DFT results

| formula | space group | system | method | remark | result | experimental value |
|---|---|---|---|---|---|---|
| rutile MgF2 | P42/mnm | -3% uniaxial strain along [100] | GW (G0W0@PBE) | - | theoretical smallest valence-to-conduction band gap at the same k-point 11.44 eV | unstrained MgF2 (P42/mnm): band gap 12.2 eV |
| La2Y2Lu2O9 | P3m1 | +1.2% uniaxial strain along [0001] | DFT-PBE | - | electron band mass 1.93 m_e | - |
| niobium molybdenum nitride (NbMo₅N₆) | C2/m, No. 12 | ε_[001] = -1.5%, uniaxial | DFT-PBEsol | - | atomic volume 9.8 Å³ per atom | - |
| anatase titanium dioxide | I4₁/amd, No. 141 | -1.6% (100) biaxial strain | LDA+U | - | theoretical smallest valence-to-conduction band gap at the same k-point 2.728 eV | unstrained TiO2 (anatase, I41/amd): smallest direct gap 3.98 eV (experiment quoted from earlier work) |
| B1 lithium bromide | - | pressure: 20 GPa | DFT-HSE06 | - | theoretical smallest valence-to-conduction band gap at the same k-point 7.474 eV | LiBr (NaCl structure, Fm-3m) at ambient pressure: band gap 7.95 eV |
| Ba2SnTiO6 | Amm2 | +0.5% biaxial strain in the (001) plane | GW (G0W0@PBE) | - | theoretical E_g 3.66 eV | - |
| Cu₅NiSn₂ intermetallic | Pmm2, No. 25 | - | DFT-PBE | - | total density of states (TDOS) at E_F 0.348 states/eV per atom | - |
| ScPbPBr₂ | P6̄m2, No. 187 | pressure: 4.5 GPa | r2SCAN+rVV10 | - | ΔV/V_0 -15.72 % | - |
| Mg4SnSiO8 | F-43m | -0.8% biaxial strain in the (001) plane | DFT-PBEsol | - | strain energy 1.172 meV per atom; average in-plane stress (tensile positive) -2.071 GPa | - |
| hafnium zirconium sulfide (HfZrS₄) | P2/m, No. 10 | +2% (100) biaxial strain | PBE+D3(BJ) | doubtful | direction-averaged optical dielectric constant 9.043; directionally averaged long-wavelength refractive index 3.007 | - |
| TiVO4 | P-421m | +0.5% biaxial strain in the (001) plane | DFT-PBEsol | - | atomic volume 10.1 Å³ per atom | - |
| HfZr3O8 | Pmmm | at 9 GPa | DFT-PBE | - | unit-cell parameter a 3.565 Å; unit-cell parameter b 5.042 Å; lattice constant c 7.131 Å; ρ_calc 7.517 g cm⁻³; average nearest-neighbour interatomic distance 2.182 Å; shortest center-to-vertex distance in the O coordination polyhedron 2.181 Å | - |
| As₄S₃Se₃ | - | two-dimensional structure | PBE+D3 | doubtful | ionization potential (IP) 5.20 eV | - |
| SnGeSi₂O₈ | P1, No. 1 | -2.4% (001) biaxial strain | rigid-ion Morse (force field) | - | atomic volume 15.6 Å³ per atom | - |
| rock-salt indium nitride | - | pressure: 3 GPa | PBE+rVV10L | - | atomic volume 12.7 Å³ per atom | InN (P63mc) at ambient pressure: volume 15.39 Å³/atom (diffraction) |
| scandium aluminum nitride (ScAl₅N₆) | R3, No. 146 | +3% (112̄0) biaxial strain | DFT (LDA) | - | orientationally averaged effective hole mass (harmonic average) 2.071 m_e; average in-plane stress (tensile positive) 9.078 GPa | - |
| tantalum niobium oxide (Ta₃NbO₁₀) | Amm2, No. 38 | - | WC | - | electron band mass 0.86 m_e | - |
| Cd₃ZnS₃Se | R3m, No. 160 | +2.4% (101̄0) biaxial strain | DFT-PBEsol | - | atomic volume 24.5 Å³ per atom | - |
| lead zirconium hafnium oxide (Pb₂ZrHfO₆) | I4mm, No. 107 | - | SevenNet-l3i5 (machine-learned potential) | without LO-TO splitting | maximum zone-center phonon frequency (no LO-TO splitting) 780 cm⁻¹ | - |
| Pt₄GeV | P6̄m2, No. 187 | +1.2% (0001) biaxial strain | LAK | - | spin polarization near E_F 45.16 %; maximum spin magnetic moment on a single atom 1.626 μ_B | - |
| YSc2N3 | C2/m | -0.5% biaxial strain in the (100) plane | PET-OMat-S (machine-learned potential) | - | atomic volume 12.5 Å³ per atom | - |
| fluorite-type PtGa₂ | - | - | DFT-PBEsol | - | atomic volume 17.4 Å³ per atom | volume 17.21 Å³/atom (diffraction) |
| hafnium zirconium molybdenum nitride (Hf₂ZrMoN₄) | P3m1, No. 156 | pressure: 5 GPa | DFT-PBEsol | - | average DOS within approximately ±0.2 eV of the Fermi level 0.393 states/eV per atom | - |
| sillimanite (Al2SiO5) | Pnma | - | DFT-PBEsol | - | electron band mass 0.41 m_e | - |
| NbWSSe₃ | P3m1, No. 156 | - | DFT-PBEsol | - | average DOS within approximately ±0.2 eV of the Fermi level 0.488 states/eV per atom | - |
| tungsten chromium silicide (WCrSi₄) | Cmmm, No. 65 | -1.6% (001) biaxial strain | DFT-r2SCAN | - | theoretical E_g 0.00 eV | - |
| NbMoNi6 | P-6m2 | at 2.5 GPa | DFT-PBEsol | - | atomic volume 11.5 Å³ per atom | - |
| In5Ga3Se8 | P3m1 | - | PET-OMAD-S+D3(BJ) (machine-learned potential) | - | Voigt–Reuss–Hill shear modulus 18.95 GPa; aggregate Young's modulus Y (VRH) 48.53 GPa; C11 77.43 GPa; C12 29.69 GPa; C13 17.68 GPa; C33 55.21 GPa | - |
| AlBN2 | Pmc21 | - | DFT-PBEsol | - | ε_s 10.4 | - |
| magnesium vanadium fluoride (MgV₂F₁₀) | C2/m, No. 12 | - | PBE+U | - | unit-cell parameter a 8.543 Å; unit-cell parameter b 6.380 Å; lattice constant c 7.719 Å; conventional-cell β 117.0 degrees | - |
| cadmium chromium sulfide thiospinel | - | treated as non-magnetic | DFT-PBE | - | energy difference ΔE relative to the ferromagnetically initialised solution 1381 meV per Cr atom | - |
| CoRu₂ intermetallic | Fm3̄m, No. 225 | - | DFT-r2SCAN | - | magnetic moment per atom 0.70 Bohr magnetons per atom | - |